We ran GGA-PBEsol on Mg₃Bi (Pm-3m) and found that its lattice parameter along the a axis is 4.563 angstrom, its D_calc is 4.928 g/cc, its average nearest-neighbor distance ⟨d_NN⟩ is 3.226 angstrom and its shortest interatomic distance is 3.226 angstrom.
We ran GGA-PBEsol on substitutional nitrogen on the oxygen site (N_O) in rutile HfO₂ (25% N) and found that its lattice parameter along the a axis is 4.892 angstrom, its c-axis lattice parameter is 3.232 angstrom, its mean dopant–neighbour distance over the 3 closest atoms is 2.162 angstrom and its per-atom volume change ΔV/V_0 is 3.236 %.
When substitutional aluminum on the silicon site (Al_Si) in Ge₃Si₃N₈ (R3) (1 in 6) is calculated with GGA-PBEsol, the lattice parameter along the a axis is 9.433 angstrom, the c-axis lattice parameter is 5.782 angstrom, the mean dopant–neighbour distance over the 4 closest atoms is 1.878 angstrom and the per-atom volume change ΔV/V_0 is 1.478 %.
When W substituting for V in Ti3V2Si3 (P63/mcm) (1 in 8) is calculated with GGA-PBEsol, the lattice parameter along the a axis is 7.284 angstrom, the c-axis lattice parameter is 4.914 angstrom, the mean dopant–neighbour distance over the 8 closest atoms is 2.558 angstrom and the per-atom volume change ΔV/V_0 is 0.802 %.
We ran PBE+D3(BJ) on Hf₂Ta₂TiSe₁₀ (P3m1) and found that its lattice parameter along the a axis is 3.558 angstrom and its c-axis lattice parameter is 30.25 angstrom.
We ran GGA-PBE on a sheet of BiSbSeTe2 and found that its lattice parameter along the a axis is 4.284 angstrom, its length of lattice vector b is 7.422 angstrom and its thickness excluding van der Waals radii is 7.526 angstrom.
When substitutional nitrogen on the sulfur site (N_S) (site 1 of 4) in WMoS₂Se₂ (P3m1) (1 in 12) is calculated with PBE+D3(BJ), the lattice parameter along the a axis is 3.207 angstrom, the c-axis lattice parameter is 24.75 angstrom, the mean dopant–neighbour distance over the 3 closest atoms is 2.001 angstrom and the per-atom volume change ΔV/V_0 is -0.893 %.
We ran DFT-LDA on NbP (I41md) and found that its lattice parameter along the a axis is 3.300 angstrom and its c-axis lattice parameter is 11.22 angstrom. Experimentally, NbP (I41md) has a = 3.34, c = 11.408 Å (β).
We ran DFT-LDA on Cs₂SnCl₆ (Fm-3m) and found that its lattice parameter along the a axis is 10.01 angstrom. In experiments on Cs2SnCl6 (Fm-3m), a = 10.37 Å (K2PtCl6 type (J1_1)).
We ran GGA-PBEsol on LaFeGe₃ (I4mm) and found that its lattice parameter along the a axis is 4.306 angstrom, its c-axis lattice parameter is 9.893 angstrom, its D_calc is 7.470 g/cc, its average nearest-neighbor distance ⟨d_NN⟩ is 2.457 angstrom and its shortest interatomic distance is 2.255 angstrom. Measurements on it find a = 4.366, c = 9.973 Å (295 K, diffraction).
When substitutional gallium on the magnesium site (Ga_Mg) in wurtzite MgTe (12.5% Ga) is calculated with GGA-PBEsol, the lattice parameter along the a axis is 4.573 angstrom, the c-axis lattice parameter is 7.376 angstrom, the mean dopant–neighbour distance over the 4 closest atoms is 2.792 angstrom and the per-atom volume change ΔV/V_0 is -0.102 %.
When a 2D sheet of aurivilliusite (Hg₂OI) (1 layer) is calculated with PBE+D3(BJ), the lattice parameter along the a axis is 7.065 angstrom and the length of lattice vector b is 18.29 angstrom.
We ran GGA-PBEsol on Hf2Ti3N5 (I4/mmm) and found that its lattice parameter along the a axis is 3.077 angstrom and its c-axis lattice parameter is 21.65 angstrom.
We ran GGA-PBEsol on LiTaO₃ (Cmcm) and found that its lattice parameter along the a axis is 6.589 angstrom, its length of lattice vector b is 7.527 angstrom and its c-axis lattice parameter is 5.635 angstrom.
We ran GGA-PBE on WMo (Cmmm) and found that its lattice parameter along the a axis is 3.170 angstrom, its length of lattice vector b is 4.489 angstrom, its c-axis lattice parameter is 13.44 angstrom, its D_calc is 14.57 g/cc, its average nearest-neighbor distance ⟨d_NN⟩ is 2.738 angstrom and its shortest interatomic distance is 2.731 angstrom.
We ran GGA-PBEsol on BaAg5 (P6/mmm) and found that its lattice parameter along the a axis is 5.731 angstrom and its c-axis lattice parameter is 4.580 angstrom. When it is measured, a = 5.803, c = 4.612 Å (diffraction).
We ran GGA-PBEsol on substitutional copper on the palladium site (Cu_Pd) in CsCl-type MnPd (1 in 16) and found that its lattice parameter along the a axis is 3.046 angstrom, its mean dopant–neighbour distance over the 8 closest atoms is 2.594 angstrom and its per-atom volume change ΔV/V_0 is -0.496 %.
We ran GGA-PBE on As substituting for Ge in Si2CGe (P-4m2) (1 in 8) and found that its lattice parameter along the a axis is 3.484 angstrom, its c-axis lattice parameter is 5.093 angstrom, its mean dopant–neighbour distance over the 4 closest atoms is 2.358 angstrom and its per-atom volume change ΔV/V_0 is 0.180 %.
We ran GGA-PBEsol on Ge substituting for Si (site 1 of 2) in PtPdSi2 (P21/m) (under -3% of biaxial strain in the (010) plane (on the ordered crystal's own axes), 1 in 16) and found that its lattice parameter along the a axis is 5.376 angstrom, its length of lattice vector b is 3.701 angstrom, its c-axis lattice parameter is 5.799 angstrom, its mean dopant–neighbour distance over the 8 closest atoms is 2.626 angstrom and its per-atom volume change ΔV/V_0 is 0.411 %.
We ran GGA-PBE on substitutional gold on the ruthenium site (Au_Ru) in GdRu₂Si₂ (I4/mmm) (10% Au) and found that its lattice parameter along the a axis is 4.165 angstrom, its c-axis lattice parameter is 9.808 angstrom, its mean dopant–neighbour distance over the 4 closest atoms is 2.524 angstrom and its per-atom volume change ΔV/V_0 is 0.450 %.
When substitutional silver on the platinum site (Ag_Pt) in PtCuAl₄ (I422) (1 in 4) is calculated with GGA-PBEsol, the lattice parameter along the a axis is 6.111 angstrom, the c-axis lattice parameter is 4.952 angstrom, the mean dopant–neighbour distance over the 10 closest atoms is 2.631 angstrom and the per-atom volume change ΔV/V_0 is 1.128 %.
When substitutional zinc on the gallium site (Zn_Ga) (3-fold site) in Ga₂CS (R3m) (1 in 14) is calculated with GGA-PBEsol (remark: doubtful), the lattice parameter along the a axis is 3.466 angstrom and the mean dopant–neighbour distance over the 3 closest atoms is 2.070 angstrom.
We ran GGA-PBE on MgZn₃O₄ (Amm2) and found that its lattice parameter along the a axis is 3.294 angstrom, its length of lattice vector b is 7.928 angstrom and its c-axis lattice parameter is 7.902 angstrom.
We ran GGA-PBEsol on CsZnBr₃ (P6₃/mmc) and found that its lattice parameter along the a axis is 7.493 angstrom, its c-axis lattice parameter is 6.334 angstrom, its D_calc is 4.723 g/cc, its average nearest-neighbor distance ⟨d_NN⟩ is 2.835 angstrom and its average distance from Cs to its 12 nearest neighbors is 3.818 angstrom.